First-principles data

Q: What does GGA-PBE give for manganese mononitride (MnN) [P63/mmc] (remark: not the ground state)?
A: The net magnetization is 1.1 μB/atom.

Task: estimate the PBE+D3(BJ) result for t-elemental selenium (-1.5% uniaxial deformation along [11-20]).
Answer: directionally averaged hole effective mass (harmonic mean) 0.231 m_e, strain energy per atom 0.456 meV per atom and axial stress under uniaxial loading (tensile positive) -0.371 GPa
Experimentally, unstrained Se (trigonal, P3121) has a hole mass of 1.4 m_e (density-of-states).

Task: estimate the GGA-PBEsol result for wurtzite gallium monoarsenide (-1% biaxial strain parallel to (10-10)).
Answer: unit-cell edge length c 6.509 angstrom, density 5.382 g/cm³, average nearest-neighbor distance 2.434 angstrom, minimum distance from Ga to its nearest neighbors 2.434 angstrom, maximum first-shell bond length around gallium 2.443 angstrom and out-of-plane strain normal to (10-10) 0.570 %
Experimentally, unstrained GaAs (F-43m) has a density of 5.3161 g/cm³ (298 K, given as specific gravity). Experimentally, unstrained GaAs (P63mc) has a = 3.989, c = 6.564 Å (powder).

Task: estimate the PBE+rVV10L result for V2S3Te [P3m1].
Answer: N(E) within ~0.2 eV of E_F 0.600 states/eV per atom, degree of spin polarisation around E_F -47.11 % and largest single-site spin moment (m_max) 0.778 μ_B

Q: What does GLLB-SC give for ordered GaP0.5As0.5 [Pm] (+2.4% biaxial strain parallel to (010))?
A: The directionally averaged hole effective mass (harmonic mean) is 0.175 m_e.

Task: estimate the GGA-PBE result for Co1 Si1 V1 [F-43m] (+3% uniaxial deformation along [001]) (remark: doubtful).
Answer: static dielectric constant 45

Q: What does PET-OMat-S+D3(BJ) (machine-learned potential) give for ordered In0.5Ga0.5Sb [P3m1]?
A: The elastic modulus C44 is 16.69 GPa, the Hill-averaged Poisson ratio is 0.304, the Vickers hardness predicted by an empirical model is 2.991 GPa, the longitudinal sound speed in the polycrystalline material is 3.558 km/s, the transverse acoustic velocity v_T in polycrystalline form is 1.887 km/s and the Debye temperature derived from elastic moduli is 197.9 K.

Task: estimate the Tersoff (force field) result for R8 germanium.
Answer: elastic modulus C11 126.5 GPa, elastic modulus C12 47.95 GPa, elastic modulus C13 36.87 GPa, elastic modulus C33 6.38 GPa and elastic modulus C44 26.03 GPa

Task: estimate the vdW-DF-cx result for ordered PtGe0.25Si0.75 [R3m] (remark: doubtful: it includes the strain energy of another functional's geometry).
Answer: enthalpy of formation -0.5 eV/atom

Q: What does GGA-PBEsol give for ordered Sn0.25Ge0.75S0.25Se0.75 [Pmm2]?
A: The unit-cell edge length a is 3.933 angstrom, the cell length b is 5.644 angstrom, the unit-cell edge length c is 8.085 angstrom, the density is 5.604 g/cm³, the average nearest-neighbor distance is 2.669 angstrom and the minimum distance from Se to its nearest neighbors is 2.633 angstrom.

Task: estimate the GGA-PBE result for Ag2 Ba1 Se4 Sn1 [I222].
Answer: unit-cell edge length a 7.146 angstrom, cell length b 7.712 angstrom, unit-cell edge length c 8.571 angstrom, density 5.538 g/cm³, average nearest-neighbor distance 2.681 angstrom and minimum distance from Ag to its nearest neighbors 2.565 angstrom
Experimentally, Ag2 Ba1 Se4 Sn1 (I222) has a = 7.116, b = 7.499, c = 8.337 Å (on the paper's own axes) and a density of 5.88 g/cm³ (orthorhombic, X-ray density).

Q: What does r²SCAN give for ordered PbZr0.5Ti0.5O3 [Fm-3m]?
A: The average volume per atom is 13 Å^3/atom.